{"compound": "tetragonal perovskite BaTiO3", "system": "+2.4% biaxial strain parallel to (110)", "expt.": "unstrained BaTiO3 (tetragonal, P4mm): smallest direct gap = 3.05 eV (single crystal, 298 K, from k^2 extrapolation, optical absorption edge)", "method": "GW (G0W0 from PBEsol)", "calculated lowest direct bandgap [eV]": 3.859}
{"compound": "LiCaSn", "space_group": "P63/mmc", "method": "PET-OMAD-S (machine-learned potential)", "stiffness matrix element C11 [GPa]": 44.57, "stiffness matrix element C12 [GPa]": 50.69, "stiffness matrix element C13 [GPa]": 2.20, "stiffness matrix element C33 [GPa]": 101.4, "stiffness matrix element C44 [GPa]": 13.05}
{"compound": "Ti4AlN3", "space_group": "P63/mmc", "system": "-1.5% uniaxial strain along [0001]", "expt.": "unstrained Ti4AlN3 (P63/mmc): volume = 11.33 Å³/atom (diffraction)", "method": "PBEsol", "V/N [Å3/atom]": 11.0}
{"compound": "Hf1 Nb1 O8 Zr2", "space_group": "C222", "method": "SevenNet-0 (machine-learned potential)", "V/N [Å3/atom]": 14.4}
{"compound": "Hg1 Mn2 Si1", "space_group": "P4/mmm", "method": "r2SCAN", "net magnetization [Bohr magnetons per atom]": 1.43}
{"compound": "ordered Ge0.2Si0.8C", "space_group": "Cm", "method": "PBE", "V/N [Å3/atom]": 10.8}
{"compound": "NiAs-type TiAs", "expt.": "a = 3.645, c = 6.109 Å (β, anti-NiAs type, 298 K)", "method": "PBEsol", "density [g/cm³]": 5.954, "mean nearest-neighbor separation [Å]": 2.578, "lattice parameter along the a axis [Å]": 3.606, "unit-cell edge length c [Å]": 6.083, "mean distance d_avg of the 8 nearest atoms from the Ti site [Å]": 2.694}
{"compound": "cubic BaPbO3", "method": "PW91", "remark": "doubtful: it includes the strain energy of another functional's geometry", "heat of formation [eV/atom]": -1.70}
{"compound": "W4Se7S", "space_group": "Cm", "system": "-2% biaxial strain in the (001) plane", "method": "PBE", "remark": "doubtful", "conduction-band effective mass [m_e]": 0.43}
{"compound": "ordered W0.5Mo0.5S0.25Se1.75", "space_group": "Pm", "system": "+1.5% biaxial strain parallel to (001)", "method": "LDA", "calculated lowest direct bandgap [eV]": 1.258}
{"compound": "Fe2NiSi", "space_group": "F-43m", "system": "at 15 GPa", "expt.": "Fe2NiSi (inverse Heusler, Hg2CuTi type, F-43m) at ambient pressure: a = 5.671 Å (XRD refinement)", "method": "PBEsol", "lattice parameter along the a axis [Å]": 5.455, "density [g/cm³]": 8.123, "mean nearest-neighbor separation [Å]": 2.362, "shortest Fe–neighbor distance in the first coordination shell [Å]": 2.362, "maximum first-shell Fe–neighbour separation r_max [Å]": 2.362, "volumetric change [%]": -5.815}
{"compound": "Fe2 Mn1", "space_group": "C2/m", "method": "WC", "net magnetization [Bohr magnetons per atom]": 0.00}
{"compound": "ordered PdSi0.25Ge0.75", "space_group": "Pm", "system": "pressure: 20 GPa", "method": "vdW-DF-cx", "D(E) averaged from about 0.2 eV below to about 0.2 eV above EF [states/eV per atom]": 0.238}
{"compound": "B10 Gd2 Pt1", "space_group": "Pbam", "method": "PBE+U", "heat of formation [eV/atom]": -0.51}
{"compound": "Al1 P1", "space_group": "P6_3mc", "system": "keeping the AlAs lattice", "expt.": "unstrained Al1 P1 (zinc blende, F-43m): band gap = 2.43 eV (298 K)", "method": "LDA", "calculated band-gap energy [eV]": 1.88}
{"compound": "Ca4GeBr4", "space_group": "P-43m", "method": "PET-OMat-S (machine-learned potential)", "V/N [Å3/atom]": 36.2}
{"compound": "Fe1 Ni1", "space_group": "Pmmn", "system": "under biaxial strain of +2% in the (001) plane, other dimensions fixed", "expt.": "unstrained Fe0.5Ni0.5 (alloy, Fm-3m): ordered moment = 2.54 μB (single crystal, for Fe, 300 K, disordered, neutron scattering)", "method": "LDA", "D(E) averaged from about 0.2 eV below to about 0.2 eV above EF [states/eV per atom]": 0.939, "average Fermi velocity [10⁵ m/s]": 2.752, "electron spin polarization in an energy window around EF [%]": -58.57, "largest local magnetic moment (spin contribution) [μB]": 2.560}
{"compound": "Pb3 S1 Se2", "space_group": "P-3m1", "method": "PBEsol", "lattice parameter along the a axis [Å]": 5.172, "unit-cell edge length c [Å]": 6.380, "density [g/cm³]": 9.116, "mean nearest-neighbor separation [Å]": 3.059}
{"compound": "c-BN", "expt.": "BN (hexagonal (layered), P63/mmc): smallest direct gap = 6.42 eV (film, 300 K, photocurrent excitation spectroscopy)", "method": "HSE03", "calculated lowest direct bandgap [eV]": 10.26}
{"compound": "Ge1 O3 Zr1", "space_group": "Amm2", "method": "PBE", "density [g/cm³]": 4.880, "mean nearest-neighbor separation [Å]": 1.956, "lattice parameter along the a axis [Å]": 4.023, "lattice constant b [Å]": 5.821, "unit-cell edge length c [Å]": 6.156, "mean distance d_avg of the 5 nearest atoms from the Ge site [Å]": 2.362}
{"compound": "Bi2 Cl1 La1 O4", "space_group": "P4/mmm", "system": "keeping the YBi2O4Cl lattice", "method": "MACE-MPA-0 (machine-learned potential)", "bulk modulus B [GPa]": 88}
{"compound": "BaCaZr2O6", "space_group": "Pm", "method": "PBEsol", "mean distance d_avg of the 6 nearest atoms from the Zr site [Å]": 2.090}
{"compound": "O1-NiO2", "method": "PBE+D3(BJ)", "remark": "doubtful", "unit-cell edge length c [Å]": 4.430}
{"compound": "Ni3 Pd1", "space_group": "P4/mmm", "system": "-1.2% [110] uniaxial strain", "method": "PBE", "average lateral strain [%]": 0.462}